formula & space group & system & theory & remark & result & experiment \\
\hline
2H-Si₀.₅Ge₀.₅ & - & - & SCAN & doubtful: it includes the strain energy of another functional's geometry & E_f 0.04 eV/atom & - \\
InGa₃NAs₃ & Pmm2, orthorhombic & - & PET-OMAD-S+D3(BJ) (machine-learned potential) & - & lowest zone-centre optic mode frequency (negative when imaginary) 60.01 cm-1 & - \\
TiWO₅ & Pmm2, orthorhombic & +1.6% [010] uniaxial strain & PET-OMAD-S (machine-learned potential) & - & mean atomic volume 13.1 Å³ per atom & - \\
Ba2SbNbSe6 & P-3m1 & - & DFT (PBEsol) & - & computed bandgap energy 0.00 eV & - \\
cubic strontium disilicide & - & - & DFT (PBEsol) & - & mean atomic volume 22.8 Å³ per atom & volume = 23.26 Å³/atom (diffraction) \\
gallium nitride & - & - & DFT-LDA & - & computed minimum direct band gap 1.722 eV & band gap = 3.39 eV (wurtzite, 298 K) \\
V₃GeN & Cmcm, orthorhombic & pressure: 5 GPa & r2SCAN meta-GGA & - & mean atomic volume 11.5 Å³ per atom & - \\
strontium hafnate & P4/mbm, tetragonal & +0.75% [110] uniaxial strain & DFT (PBEsol) & - & mean atomic volume 13.5 Å³ per atom & - \\
cubic barium stannate & Pm3̄m, cubic & - & PW91 & - & computed minimum direct band gap 1.405 eV & smallest direct gap = 3.57 eV (cubic perovskite, single crystal, 300 K, STEM-EELS) \\
Pd₃Nb₂Se₈ & Pbam, orthorhombic & - & DFT (PBEsol) & - & mean atomic volume 22.2 Å³ per atom & - \\
PtSSe & - & two-dimensional structure, under an in-plane biaxial strain of -2% & DFT (PBEsol) & doubtful & valence band maximum below the vacuum level 6.28 eV & - \\
AgCd2AlS4 & Pmn21 & +1% biaxial strain in the (001) plane & DFT (PBEsol) & - & maximum first-shell S–neighbour separation r_max 2.548 angstrom; (001) out-of-plane strain -0.902 % & - \\
Ga₃As₂N & Cc, monoclinic & - & PET-OMat-S (machine-learned potential) & - & mean atomic volume 18.9 Å³ per atom & - \\
Sr2BiTaO6 & P4/mmm & - & DFT-LDA & doubtful & electronic density of states near the Fermi level (within about 0.2 eV) 0.103 states/eV per atom & - \\
GeSi₄C & Imm2, orthorhombic & +2% [001] uniaxial strain & DFT-LDA & - & mean atomic volume 16.8 Å³ per atom & - \\
ordered Sc₀.₅In₀.₅N & I4₁/amd, tetragonal & - & PET-MAD-S 1.6+D3(BJ) (machine-learned potential) & - & mean atomic volume 11.8 Å³ per atom & - \\
L12 LuGa₃ & - & under uniaxial strain of +4.5% in the [111] direction, other dimensions fixed & DFT (PBE) & - & electronic density of states near the Fermi level (within about 0.2 eV) 0.387 states/eV per atom; avg. Fermi velocity vF 7.696 10⁵ m/s; energy relative to the unstrained structure 13.98 meV/atom; tension-positive uniaxial stress 4.600 GPa & - \\
LiAg3Cl4 & C2/m & -1.5% biaxial strain in the (001) plane & HSE06@PBE & - & computed bandgap energy 2.90 eV & - \\
Ga2TeSe & P63mc & - & PBE+D3(BJ) & - & lowest zone-centre optic mode frequency (negative when imaginary) 17.30 cm-1 & - \\
MnFe₂PdNi₂ & Cm, monoclinic & (001) plane strained biaxially by +2.4% & DFT (PBEsol) & - & maximum first-shell Pd–neighbour separation r_max 2.646 angstrom; (001) out-of-plane strain -2.627 % & - \\
arsenic & Pm3̄m, cubic & - & r2SCAN+rVV10 & - & mean atomic volume 19.7 Å³ per atom & As (R-3m): volume = 21.53 Å³/atom (diffraction) \\
BaNaAgSnSe₄ & C2, monoclinic & pressure: 2 GPa & DFT (PBE) & without LO-TO splitting & maximum zone-center phonon frequency (no LO-TO splitting) 231 cm-1 & - \\
K2Sn2AsSb & P3m1 & -2% uniaxial strain along [1-100] & DFT (PBE) & - & mean atomic volume 35.0 Å³ per atom & - \\
CdZn₂O₃ & Imm2, orthorhombic & (001) plane strained biaxially by +1% & DFT (PBEsol) & - & energy relative to the unstrained structure 0.600 meV/atom; mean in-plane stress σ∥ (positive = tensile) 0.715 GPa & - \\